Task: estimate the HSEsol result for Hg substituting for Ga in InGaZnO4 (R3m) (1 in 4).
Answer: calculated gap between filled and empty levels 0.952 eV, net spin moment of the cell 1 μB and largest spin moment on one atom 0.282 μB

Task: estimate the GGA-PBE result for a neutral C_i center in HfZr2TiN4 (R3m, no. 160) (32-atom simulation cell).
Answer: density of states within about 0.4 eV of the Fermi level 0.328 states/eV per atom

Q: What does r²SCAN give for the (11-20) surface of TiBi2AlO6 (R-3) (11.1 Å film)?
A: The electron affinity is 3.20 eV.

Q: What does r²SCAN give for TiVGe4 (F222, no. 22)?
A: The lattice constant a is 4.925 Å, the lattice constant b is 8.507 Å, the lattice constant c is 8.659 Å, the density is 7.128 g/cm³, the mean distance to the nearest neighbour is 2.588 Å and the shortest distance between two atoms is 2.586 Å.

Task: estimate the GGA-PBE result for a neutral V_Si center in Si (elemental silicon) (32-atom simulation cell).
Answer: mean outward shift of the defect site's first shell of neighbours -0.104 Å and largest shift of a host atom 0.104 Å

Task: estimate the RPBE+D3 result for InAs (indium(III) arsenide).
Answer: volume 29.3 Å³ per atom
In experiments on InAs (F-43m), the volume is 27.79 Å³/atom (diffraction).

Q: What does r2SCAN+D3(BJ) give for a neutral V_Mg center (site 1 of 2) in Mg4GeSiO8 (P3m1, no. 156) (28-atom simulation cell)?
A: The net spin moment of the cell is 2 μB and the largest spin moment on one atom is 0.357 μB.

Q: What does PBE+D3(BJ) give for the (010) orthorhombic cesium lead tribromide surface (d_slab = 9.1 Å)?
A: The electron affinity is 2.51 eV.

Task: estimate the revPBE+D3(BJ) result for MgGeP2 (magnesium germanium diphosphide) (I-42d, no. 122).
Answer: volume 21.5 Å³ per atom

Q: What does r²SCAN give for a neutral V_Sb center (site 1 of 2) in SnGeSb2Te5 (Cm, no. 8) (36-atom simulation cell)?
A: The calculated gap between filled and empty levels is 0.000 eV.

Task: estimate the PBE+D3(BJ) result for a sheet of 4H-SnS2 (P63mc) (3 layers).
Answer: mean distance to the nearest neighbour 2.584 Å, height between the outermost atoms 14.65 Å and mean spacing of the layers 5.843 Å

Q: What does GGA-PBEsol give for a neutral Li_i center in SnO2 (stannic oxide) (I4/m, no. 87) (O-rich limit, 36-atom supercell)?
A: The formation energy is -2.20 eV.